DFT results

When Ag$_3$In (P-3m1, no. 164) (-2.4% biaxial strain parallel to (0001)) is calculated with LDA (remark: without LO-TO splitting), the highest zone-center phonon frequency is 191 cm⁻¹. We ran HSE06@PBE on SiO$_2$ (Pccn, no. 56) (+3% biaxial strain parallel to (100), zero out-of-plane strain) and found that its calculated smallest direct gap is 7.180 eV. Measurements on unstrained SiO2 (P42/mnm) find an optical gap of 8.75 eV (single crystal, 290 K, optical absorption threshold). When ScGa$_2$AlO$_6$ (R3, no. 146) is calculated with SevenNet-0 (machine-learned potential), the volume is 10.1 Å³ per atom. When a freestanding sheet of LiGaTe$_2$ is calculated with PBE+SOC (remark: doubtful), the work function is 5.20 eV.